Simulation summary

Within DFT-r2SCAN, In3MgSr [F222] is found to have an elastic Debye temperature of 250.2 K. In2Se [P-3m1] was studied in DFT-HSE06, where its density of states within about 0.2 eV of the Fermi level equals 0.263 states/eV per atom and its mean Fermi velocity equals 8.966 10⁵ m/s. Within PET-OMat-S (machine-learned potential), Ba4Sb3As [P1] is found to have a volume of 39.5 Å³/atom. Within DFT-PBEsol, a neutral Ca monovacancy in InCa4Sb [P4/mmm] (cell size N_atoms = 24) is found to have a density of states within about 0.4 eV of the Fermi level of 0.541 states/eV per atom. Within DFT-PBEsol, IrPdV14 [Pm-3m] is found to have a shear modulus (Hill average) of 55.78 GPa, a Young's modulus (Hill average) of 154.2 GPa, a highest zone-centre vibration of the computed cell of 334.7 cm⁻¹, an energy of mixing from V7Ir and V7Pd in the Im-3m structure of -3.780 meV/atom, a Poisson's ratio (Hill average) of 0.382 and a longitudinal speed of sound in a polycrystal of 6.015 km/s. A substitutional B impurity at the C site (next to 6 Nb) in Nb5TiC2N4 [P1] (substitution level 1/8) was studied in MACE-MPA-0 (machine-learned potential), where its substitution energy equals -0.40 eV. Within DFT-PBEsol, a neutral La monovacancy (15-fold site) in AlCu3La3 [P21/m] (28-atom simulation cell, with respect to the elemental phases) is found to have a formation energy of 2.18 eV. A neutral Cr monovacancy in FeCr3Mo2 [R-3m] (cell size N_atoms = 24) was studied in DFT-r2SCAN (remark: doubtful), where its density of states within about 0.4 eV of the Fermi level equals 1.032 states/eV per atom, its spin polarisation near the Fermi level equals 0.09 %, its net spin moment of the cell equals 8.572 μB and its largest spin moment on one atom equals 2.186 μB. Within DFT-HSE06, the Ir5Ta (0 1 0) surface [Cmmm] (11.6 Å thick film) is found to have a work function of 5.01 eV. Within DFT-r2SCAN, a substitutional Ba impurity at the Sr site (site 2 of 2) in Ta2ScSr3O9 [P-3m1] (substitution level 1/6) is found to have a substitution energy of -0.06 eV. Within r2SCAN+rVV10, a neutral Hf monovacancy (site 2 of 2) in Zr2Hf3C5 [I4/mmm] (50-atom simulation cell, with respect to the elemental phases) (remark: doubtful: it includes the strain energy of another functional's geometry) is found to have a formation energy of 9.88 eV. Within r2SCAN+rVV10, NiMnSTe [R3m] is found to have a density of states within about 0.4 eV of the Fermi level of 0.461 states/eV per atom, a spin polarisation near the Fermi level of 32.19 % and a largest spin moment on one atom of 4.095 μB. the Hf4MgN5 (1 1 0) surface [I4/m] (10.0 Å thick film) was studied in DFT-PBEsol, where its surface energy equals 2.62 J/m2. La3CSb [Pm-3m] was studied in HISS, where its density of states within about 0.4 eV of the Fermi level equals 0.555 states/eV per atom. Within DFT-PBEsol, the neutral C interstitial in HfSc2N3 [P-3m1] (24-atom simulation cell, with respect to the elemental phases) is found to have a formation energy of 5.23 eV. Within DFT-PBEsol, a two-dimensional structure of Zr2Hf3S9Te is found to have a lattice constant a of 3.610 Å, a lattice constant b of 15.87 Å and a height between the outermost atoms of 3.501 Å. Within r2SCAN+D3(BJ), a substitutional P impurity at the O site (site 15 of 15) in Al10Ge2O19 [Cmc21] (substitution level 1/38) is found to have a net spin moment of the cell of 1 μB and a largest spin moment on one atom of 0.398 μB. Within r2SCAN+D4, the Bi2MgO4 (0 1 0) surface [C2/m] (5.0 Å thick film) is found to have a surface energy of 1.17 J/m2. Within DFT (LDA), the AgScGe (10-10) surface [P-62m] (7.9 Å thick film) is found to have a work function of 3.96 eV. A substitutional Cl impurity at the O site in kusachiite (CuBi2O4) (substitution level 1/16) was studied in DFT-HSE06 (remark: not the ground state; doubtful), where its calculated widest gap near the Fermi level equals 1.174 eV. As measured, undoped CuBi2O4 (P4/ncc) has a band gap of 1.7 eV. A substitutional Mg impurity at the Ga site (next to 3 N) in Ga4N3As [Cm] (substitution level 1/16) was studied in r2SCAN+SOC (remark: doubtful: it includes the strain energy of another functional's geometry), where its substitution energy equals -0.66 eV. Within PET-MAD-S 1.6 (machine-learned potential), Sn2Nb [I4/mmm] is found to have a volume of 20.6 Å³/atom. In experiments on Sn2Nb (Fddd), the volume is 22.19 Å³/atom (diffraction). Within DFT-r2SCAN, a neutral Co monovacancy in Al3Co [Cmcm] (Al-rich case, periodic cell with 24 atoms) is found to have a formation energy of 0.54 eV. Within vdW-DF2, In3Cu2Co [C2/m] is found to have a density of states within about 0.4 eV of the Fermi level of 0.640 states/eV per atom.